At the r²SCAN level, As2CeCoNi [P4/nmm, no. 129] (uniaxial ε_[110] = -3.6%, ε_⊥ = 0) shows an average nearest-neighbor distance of 2.467 Å, a smallest first-neighbour distance of cerium of 3.034 Å and a first-shell Ce bond distance (max.) of 3.505 Å.
According to r²SCAN-L, TaSe2 [P-6m2] (+1.8% shear strain between [1-100] and [0001]) has a DOS within ~0.4 eV of E_F of 0.662 states/eV per atom.
At the GGA-PBEsol level, AgCoLa2 [P4/mmm, no. 123] shows a computed band-gap energy of 0.00 eV.
According to r²SCAN, N6TaTiW4 [P-6m2, no. 187] has a mean atomic volume of 10.3 A^3/atom.
At the GGA-PBEsol level, In2O3 [Pbcn, no. 60] (+3.6% [001]/[010] shear strain) shows a strain energy of 2.943 meV/atom and a shearing stress of 2.119 GPa.
At the HSE level, Cl2FGe [I4/mmm, no. 139] shows a mean atomic volume of 24.4 A^3/atom.
At the GFN1-xTB (tight binding) level, Ge5C [Fmmm] shows a DOS within ~0.4 eV of E_F of 0.262 states/eV per atom.
According to PBEsol+DMFT, CaGe2Rh3 [P6/mmm, no. 191] (-3% [0001] uniaxial strain) has a largest lasting magnetic moment of any d shell in the paramagnetic regime of 0.000 Bohr magnetons, a largest instantaneous d-shell magnetic moment of 1.119 Bohr magnetons and a ratio of the quasiparticle effective mass to the band mass of 1.070.
According to HSE06+D3, S [Cmcm, no. 63] (at 3 GPa) has a computed lowest direct band-gap energy E_dir of 1.646 eV.
At the OFR2 level, Mg3Ni4Sr2Zn3 [P2/m, no. 10] shows a computed band-gap energy of 0.00 eV.
At the optB88-vdW level, Au2PbSb [P4/mmm, no. 123] shows a mean atomic volume of 25.4 A^3/atom.
According to GGA-PBEsol, Ni3Pd4Sn2 [C2/m, no. 12] has a D_calc of 10.89 g/cm3, an average nearest-neighbor distance of 2.620 Å, an a-axis lattice constant of 8.431 Å, a unit cell dimension b of 3.937 Å, a lattice constant c of 8.052 Å and a lattice angle β of the conventional cell of 106.8 deg.
At the GGA-PBEsol level, CuMnSc2Si4 [Amm2, no. 38] (biaxially strained by +2.4% in the (001) plane) shows a DOS within ~0.2 eV of E_F of 0.471 states/eV per atom, a strain energy of 15.80 meV/atom and an average of the two in-plane principal stresses (tension taken as positive) of 7.320 GPa.
At the MS0 level, Al3As3In2Sb2 [Imm2, no. 44] (biaxially strained by +0.5% in the (001) plane) shows a computed lowest direct band-gap energy E_dir of 0.746 eV.
In experiments on Ba3CoNb2O9 (P-3m1), the ordered moment is 1.02 μB (for Co, 0.244 K, neutron powder diffraction). According to HSE, Ba3CoNb2O9 [P-3m1] has a maximum atom-resolved spin moment of 2.728 Bohr magnetons.
At the r²SCAN level, Co3FeTi12 [C2/m, no. 12] (-3% biaxial strain parallel to (001), zero out-of-plane strain) shows an average nearest-neighbor distance of 2.486 Å, a smallest first-neighbour distance of iron of 2.445 Å and a first-shell Fe bond distance (max.) of 2.671 Å.
According to rMS-RPBEl, LaNiRhSbSn [P4/nmm, no. 129] (remark: doubtful: it includes the strain energy of another functional's geometry) has a ΔH_f of -0.82 eV/atom.
According to r²SCAN, AgScSrTe3 [Cmcm, no. 63] has a B_0 of 41 GPa.
At the RPA@r²SCAN level, AlAu5 [P4/mmm, no. 123] (remark: doubtful: it includes the strain energy of another functional's geometry) shows a ΔH_f of -0.14 eV/atom.
According to TASK, AsBa4S3 [Pm-3m, no. 221] (biaxially strained by +2.4% in the (111) plane) has a DOS within ~0.2 eV of E_F of 0.574 states/eV per atom.
According to GGA-PBEsol, Li8O8SnZr [Amm2, no. 38] (remark: doubtful) has a harmonic mean of the directional hole effective masses of 5.654 mₑ.
In the lab, unstrained NiS6Ti3 (R-3) shows a volume of 16.95 Å³/atom (diffraction). At the BEEF-vdW level, NiS6Ti3 [R-3, no. 148] (biaxially strained by +0.8% in the (0001) plane) shows a mean atomic volume of 17.4 A^3/atom.
At the r²SCAN level, FeGe2ScTa [C2/m, no. 12] shows a D_calc of 9.057 g/cm3, an average nearest-neighbor distance of 2.449 Å, an a-axis lattice constant of 9.604 Å, a unit cell dimension b of 3.987 Å, a lattice constant c of 9.292 Å and a lattice angle β of the conventional cell of 118.3 deg.
At the MS1 level, Al2Ge3Zr5 [R-3m, no. 166] shows a DOS within ~0.2 eV of E_F of 0.460 states/eV per atom.
According to MS2, Lu2SnTe [I-42d, no. 122] (constrained to the In2SnTe lattice) has a computed band-gap energy of 0.26 eV.
According to rMS-RPBEl, CdSe4TeZn4 [R3m, no. 160] (remark: doubtful: it includes the strain energy of another functional's geometry) has a ΔH_f of -0.52 eV/atom.
According to GGA-PBEsol, AlNbO4 [P21212] has an aggregate shear-wave velocity V_S of 4.558 km/s and an elastic Debye temperature θ_D of 699.3 K.
At the GGA-PBEsol level, La5Sb3 [P6_3/mcm, no. 193] shows a DOS within ~0.4 eV of E_F of 1.049 states/eV per atom.
According to OFR2, In6PbSr2 [P-3m1, no. 164] (remark: doubtful: it includes the strain energy of another functional's geometry) has a ΔH_f of -0.35 eV/atom.
At the GGA-PBEsol level, Zn2PbTe4 [I-42m] shows a mean atomic volume of 30.9 A^3/atom.
At the rVV10 level, B4CCl6O [R3m, no. 160] (at 0.5 GPa) (remark: without LO-TO splitting) shows a top zone-centre optical mode of 2110 1/cm.
At the GGA-PBEsol level, Ag2AuCdSc4 [R-3m, no. 166] shows a mean atomic volume of 19.6 A^3/atom.